Computed values

We ran TM on Ca₄Ga₆O₁₃ (I-43m) (remark: doubtful) and found that its m_h* (harmonic average over directions) is 5.884 m_0.
When Fr₂Na₃Cl₅ (C2/m) is calculated with PET-MAD-S 1.6 (machine-learned potential) (remark: without LO-TO splitting), the top zone-centre optical mode is 176 cm⁻¹.
When KLi₂Bi (Pmmn) is calculated with rVV10, the volume is 29.1 Å3/atom.
When GaAl₂B₂As₅ (R3m) is calculated with PBEsol, the G_Hill is 52.07 GPa, the Hill-averaged Young's modulus is 130.0 GPa, the C11 is 155.2 GPa, the C12 is 45.64 GPa and the C13 is 43.64 GPa.
We ran r²SCAN on TiGe3Te8 (P2) (remark: doubtful: the cell and its end members may not have kept one structure) and found that its excess enthalpy over a mechanical mixture of Pbcn GeTe₂ and Pbcn TiTe₂ is 32.62 meV per atom.
Measurements on CuAlSe2 (I-42d) find a volume of 21.54 Å³/atom (diffraction). We ran r²SCAN+D3(BJ) on copper aluminum diselenide (R3m) and found that its volume is 21.4 Å3/atom.
We ran r²SCAN+D3(BJ)+SOC on Zr₆RhSn (Pm-3) and found that its near-Fermi-level density of states (DOS, window half-width ≈ 0.2 eV) is 1.204 states/eV per atom.
When TaW₃ (Immm) (-2% biaxial strain in the (001) plane) is calculated with EAM (force field), the E_strain is 21.34 meV per atom and the mean in-plane stress (negative in compression) is -10.92 GPa.
We ran r²SCAN on SrMgS₂ (P4/mmm) and found that its ΔE_f is -1.89 eV per atom.
We ran PBEsol on AlRuGa (Cmcm) and found that its G_Hill is 116.4 GPa, its Hill-averaged Young's modulus is 287.2 GPa, its Poisson's ratio ν_H in the Hill approximation is 0.234, its v_L (polycrystal) is 6.484 km/s, its polycrystalline shear wave velocity is 3.820 km/s and its Debye temperature derived from elastic moduli is 526.4 K.
When Pt₄AsP₆N (P1) is calculated with r²SCAN, the volume is 15.3 Å3/atom.
We ran PBEsol on Ti₅Mn₃Ge₄ (C2/m) and found that its Poisson's ratio ν_H in the Hill approximation is 0.303, its v_L (polycrystal) is 6.019 km/s, its polycrystalline shear wave velocity is 3.197 km/s and its Debye temperature derived from elastic moduli is 437.5 K.
When Li₂CaTiO₄ (I-42m) is calculated with PBEsol+D3(BJ), the K_0 is 94 GPa.
When Be₄IrIn (F-43m) is calculated with WC, the computed VBM–CBM gap is 0.19 eV.
When marcasite FeTe2 (Pnnm) (at 1.5 GPa) is calculated with PBEsol, the K_0 is 118 GPa.
We ran r²SCAN on Mg₂Zn₂SeTe₃ (P-4m2) (+2.25% shear strain between [100] and [001]) and found that its E_strain is 1.050 meV per atom and its shear stress is 0.507 GPa.
When RbMgAuS2 (Cmme) is calculated with GW (G₀W₀@PBE), the computed VBM–CBM gap is 3.22 eV.
When CsGeTeS2 (P1) is calculated with PBEsol, the K_0 is 14 GPa.
We ran HISS on cobalt monoboride (Pnma) (+4.5% shear strain between [001] and [010]) and found that its softest optical mode frequency at q = 0 (negative if unstable) is 184.6 cm⁻¹.
When unstrained CuAlTe2 (I-42d) is measured, the band gap is 2.06 eV. When copper aluminum ditelluride (I-42d) (-3% biaxial strain in the (100) plane) is calculated with HSE06, the computed VBM–CBM gap is 2.17 eV.
We ran PET-MAD-S 1.6 (machine-learned potential) on HfIrCu (Cmcm) (-2.25% biaxial strain in the (010) plane, other dimensions held) and found that its E_strain is 23.21 meV per atom and its mean in-plane stress (negative in compression) is -10.76 GPa.
We ran HSE06 on Co₇Al (Fm-3m) and found that its net magnetization is 1.42 Bohr magnetons per atom.
We ran r²SCAN on Ni3Al2Sn (P-3m1) and found that its density is 7.448 g cm⁻³, its average nearest-neighbor distance is 2.471 Å, its a is 4.152 Å, its c is 5.207 Å and its avg. 1NN shell distance (Ni site) is 2.709 Å.
When Ag₃VSe₄ (P-43m) is calculated with r²SCAN, the ΔE_f is -0.39 eV per atom.